[r2SCAN+U+rVV10] GdBiCuO4 (space group I4mm, #107): volume = 13.3 Å³/atom
[r²SCAN] Sr3Ir4Zn2 (space group C2/m): volume = 22.7 Å³/atom
[r²SCAN] La3In3Al (space group C2/m, #12): volume = 30.1 Å³/atom
[r²SCAN] BaNd2Sc2O7 (space group P42/mnm): volume = 14.3 Å³/atom
[r²SCAN] CoRh5Al6 (space group Immm, #71): volume = 13.0 Å³/atom
[r²SCAN] PrNi2In (space group Pmma): volume = 18.9 Å³/atom
[r²SCAN] YRhGe (space group P-62m): volume = 18.5 Å³/atom
[r²SCAN] CsRb2PtO4 (space group Immm, #71): volume = 21.5 Å³/atom
[r²SCAN] gamma′-Fe4N (space group Pm-3m, #221): volume = 10.9 Å³/atom; vs experimental value: Fe4N (P-43m): volume = 10.89 Å³/atom (diffraction)
[r²SCAN] AuIn (space group Pnma): volume = 21.3 Å³/atom
[r²SCAN] La2Co3Ge (space group R-3m, #166): volume = 18.5 Å³/atom
[r²SCAN] MnRu2 (space group Cmcm): volume = 13.4 Å³/atom
[r2SCAN+rVV10] Cs3La2BiSe6 (space group C2/m, #12): volume = 35.0 Å³/atom
[r²SCAN] Am3TaO7 (space group Cmcm): volume = 14.2 Å³/atom
[r²SCAN] Mo12Ga2AlSi (space group Pmmm): volume = 14.9 Å³/atom
[r2SCAN+rVV10] PdIrSe6 (space group P-1, #2): volume = 23.1 Å³/atom
[r²SCAN] La2Sn5Ge (space group I4mm): volume = 27.1 Å³/atom
[r2SCAN+rVV10] C6H6NO8PrS (space group P-1, #2): volume = 10.4 Å³/atom
[r²SCAN] InGa4Al (space group C2/m, #12): volume = 19.9 Å³/atom
[r²SCAN] Ti3Ni3PdAs4 (space group Pm, #6): volume = 15.0 Å³/atom
[r²SCAN] Ba4RhSb (space group C2/c, #15): volume = 41.9 Å³/atom
[r2SCAN+rVV10] CuS3I (space group P1, #1): volume = 25.6 Å³/atom
[r2SCAN+U] CaCu2GaF8 (space group C2/m): volume = 12.7 Å³/atom
[r²SCAN] Ba6PtAu (space group P-31c, #163): volume = 51.9 Å³/atom